Q: What does DFT (PBEsol) give for molybdenum dioxide (space group Pa-3)?
A: The density of states within about 0.4 eV of the Fermi energy is 0.486 states/eV per atom, the spin polarisation of the electronic states near the Fermi level is 23.89 %, the G_Hill is 112.6 GPa, the E_Hill is 296.0 GPa, the elastic modulus C11 is 405.6 GPa and the elastic modulus C12 is 196.4 GPa.

Q: What does DFT (PBEsol) give for CoGeF4 (space group Pmn2_1)?
A: The largest atomic spin magnetic moment is 2.464 μ_B.

Q: What does DFT-LDA give for Fe5Pb (space group P-3m1)?
A: The magnetization M is 1.94 μB/atom.

Task: estimate the SevenNet-l3i5+D3(BJ) (machine-learned potential) result for Zn3Pb2S4Se (space group I-4m2).
Answer: E_f -0.61 eV atom⁻¹

Q: What does DFT (PBEsol) give for CaZnOTe (space group P6_3mc) (same cell size and shape as SrZnOTe)?
A: The bulk modulus B is 31 GPa.

Q: What does PET-MAD-S 1.6 (machine-learned potential) give for PdAuAl2 (space group P4/mmm)?
A: The atomic volume is 15.0 Å³/atom.

Q: What does DFT (PBEsol) give for NaSr2Fe2N3 (space group C2/c)?
A: The magnetization M is 0.00 μB/atom.

Q: What does r²SCAN+rVV10 give for Ge3Bi2Te6 (space group R3m) (at a pressure of 4 GPa)?
A: The atomic volume is 27.8 Å³/atom.
Measurements on Ge3Bi2Te6 (R3m) at ambient pressure find a volume of 28.37 Å³/atom (diffraction).

Task: estimate the HSE06 hybrid DFT result for Ga3B3As4Sb2 (space group P3m1) (remark: doubtful: it includes the strain energy of another functional's geometry).
Answer: E_f -0.03 eV atom⁻¹

Task: estimate the r2SCAN meta-GGA result for WMo2S2Te4 (space group P3m1) (remark: doubtful: it includes the strain energy of another functional's geometry).
Answer: E_f -0.41 eV atom⁻¹

Task: estimate the r2SCAN meta-GGA result for HfAg5 (space group P4/mmm).
Answer: E_f 0.04 eV atom⁻¹

Task: estimate the r²SCAN+D3(BJ) result for SbN9 (space group R-3) (at 0.5 GPa).
Answer: calculated band gap 2.91 eV

Q: What does r2SCAN meta-GGA give for A15 Nb3Si (-1.5% (001) biaxial strain) (remark: doubtful)?
A: The elastic strain energy is 6.353 meV atom⁻¹.

Task: estimate the r2SCAN meta-GGA result for Mo2CoPt2CuAl2 (space group P-4m2).
Answer: calculated band gap 0.00 eV

Task: estimate the r2SCAN meta-GGA result for CaSb (space group P6_3/mmc) (ε_biax = +4.5% in the (0001) plane, all other strains zero) (remark: doubtful: the k-mesh, or the interpolation on it, may be too coarse).
Answer: mean nearest-neighbour distance 3.303 Å, minimum distance from Ca to its nearest neighbors 3.324 Å and maximum first-shell bond length around calcium 3.324 Å

Task: estimate the PBEsol+D3(BJ) result for Mg2CdGeO4 (space group Cm) (remark: doubtful: it includes the strain energy of another functional's geometry).
Answer: E_f -1.68 eV atom⁻¹

Q: What does Stillinger-Weber (force field) give for ordered Cd0.25Hg0.75S0.25Te0.75 (space group Amm2)?
A: The min. optical phonon freq. at Γ (imag. as negative) is 42.08 cm-1.

Task: estimate the r2SCAN meta-GGA result for Ir2As3N (space group P2_1) (remark: doubtful: the result may have an error that comes from the set-up or the analysis).
Answer: average first-shell bond length around the As site 2.329 Å

Q: What does BLYP give for Ti2PtAl3 (space group Cmmm) (remark: doubtful: it includes the strain energy of another functional's geometry)?
A: The E_f is -0.66 eV atom⁻¹.

Q: What does DFT (PBEsol) give for RhCo4Ga5 (space group P4/mmm) (-0.5% [001] uniaxial strain)?
A: The magnetization M is 0.07 μB/atom.

Task: estimate the v2-sregTM result for Ti3Pd2PtIn3 (space group P-62m).
Answer: magnetization M 0.20 μB/atom

Task: estimate the DFT (PBEsol) result for ordered TiSi0.5Ge0.5 (space group C2/m) (+1% (100) biaxial strain).
Answer: atomic volume 15.0 Å³/atom

Task: estimate the r2SCAN meta-GGA result for MgSc2Fe (space group P4/mmm) (-2% (001) biaxial strain).
Answer: unit cell dimension a 3.089 Å, c lattice constant 7.933 Å, crystal density 3.730 g cm⁻³, mean nearest-neighbour distance 2.757 Å, minimum distance from Sc to its nearest neighbors 2.646 Å and maximum first-shell bond length around scandium 3.300 Å

Q: What does DFT (PBEsol) give for MgHfNi4 (space group F-43m)?
A: The E_f is -0.42 eV atom⁻¹.